Simulation summary

crystal; space group; system; expt.; functional; result
GeSiCSn; P3m1; at 5 GPa; -; r²SCAN; "lattice constant a 3.658 Å; lattice constant c 6.096 Å; density 5.441 g/cm³; mean distance to the nearest neighbour 2.076 Å; shortest distance from Si to its first shell of neighbours 1.887 Å; longest distance from Si to its first shell of neighbours 1.887 Å"
PtPdSe4; P21/c; +4.5% biaxial strain parallel to (001); -; r²SCAN+rVV10; "lattice constant a 5.993 Å; lattice constant b 6.140 Å; lattice constant c 7.268 Å; density 7.670 g/cm³; mean distance to the nearest neighbour 2.446 Å; shortest distance from Pd to its first shell of neighbours 2.508 Å"
MgHfN2; R-3m; -; -; HSE06; "lattice constant a 3.182 Å; lattice constant c 15.34 Å; density 8.552 g/cm³; mean distance to the nearest neighbour 2.219 Å"
AlBPSb; P3m1; -1% biaxial strain parallel to (0001); -; r²SCAN; "lattice constant a 3.730 Å; lattice constant c 6.373 Å; density 4.121 g/cm³; mean distance to the nearest neighbour 2.153 Å; shortest distance from B to its first shell of neighbours 1.992 Å; longest distance from B to its first shell of neighbours 1.992 Å"
InAlO2; P63/mmc; -; -; r²SCAN; "lattice constant a 2.897 Å; lattice constant c 12.90 Å; density 6.157 g/cm³; mean distance to the nearest neighbour 2.012 Å"
SrLaPd6Au4; Immm; -; -; PBEsol; "lattice constant a 5.450 Å; lattice constant b 8.874 Å; lattice constant c 9.436 Å; density 12.03 g/cm³; mean distance to the nearest neighbour 2.787 Å"
WAlO4; C2/m; +0.5% biaxial strain parallel to (010); "WAlO4 (C2/m): a = 9.069, b = 5.705, c = 4.541 Å (X-ray diffraction, on the paper's own axes); unstrained WAlO4 (C2/m): density 7.69 g/cm³ (single crystal)"; HSE06; "lattice constant a 9.142 Å; lattice constant b 5.691 Å; lattice constant c 4.575 Å; density 7.676 g/cm³; mean distance to the nearest neighbour 1.905 Å; shortest distance from W to its first shell of neighbours 1.906 Å"
MgScCu3Ag; R3m; -; -; r²SCAN; "lattice constant a 5.014 Å; lattice constant c 12.82 Å; density 6.564 g/cm³; mean distance to the nearest neighbour 2.661 Å"
AgCuIn2Te4; I-4; at 3 GPa; -; HSE06; "lattice constant a 6.246 Å; lattice constant c 12.49 Å; density 6.211 g/cm³; mean distance to the nearest neighbour 2.633 Å; shortest distance from Te to its first shell of neighbours 2.559 Å; longest distance from Te to its first shell of neighbours 2.775 Å"
Ca3BSbO3; P63/mmc; -; -; r²SCAN; "lattice constant a 5.132 Å; lattice constant c 12.78 Å; density 3.427 g/cm³; mean distance to the nearest neighbour 1.997 Å"
B2NAs; P-4m2; -; -; HSE06; "lattice constant a 2.971 Å; lattice constant c 4.267 Å; density 4.872 g/cm³; mean distance to the nearest neighbour 1.772 Å; shortest distance from N to its first shell of neighbours 1.705 Å; longest distance from N to its first shell of neighbours 1.705 Å"
orthorhombic PdSi; -; -1% biaxial strain parallel to (001); "PdSi (Pnma): a = 5.65, b = 3.4, c = 6.15 Å (powder, X-ray diffraction, on the paper's own axes); unstrained PdSi (Pnma): density 7.69 g/cm³"; r²SCAN; "lattice constant a 5.513 Å; lattice constant b 3.420 Å; lattice constant c 6.203 Å; density 7.640 g/cm³; mean distance to the nearest neighbour 2.431 Å; shortest distance from Si to its first shell of neighbours 2.431 Å"